Calculated properties

| Crystal | Space group | System | Functional | Result | experimental value |
|---|---|---|---|---|---|
| MoWN₂ | P3m1 | SL with (m, n) = (2, 2) | PET-OMat-S (machine-learned potential) | volume 10.2 Å³ per atom | - |
| Cs2CdPbBr6 | P4/mmm | 1 + 1 superlattice | DFT-PBEsol | bulk modulus 24 GPa | - |
| cubic SrZrO₃ | - | - | DFT-PBE | volume 14.7 Å³ per atom | SrZrO3 (Pnma): volume 13.79 Å³/atom (diffraction) |
| HfZrV2Re2 | Imm2 | 1 + 1 superlattice | DFT-PBEsol | calculated band gap 0.00 eV | - |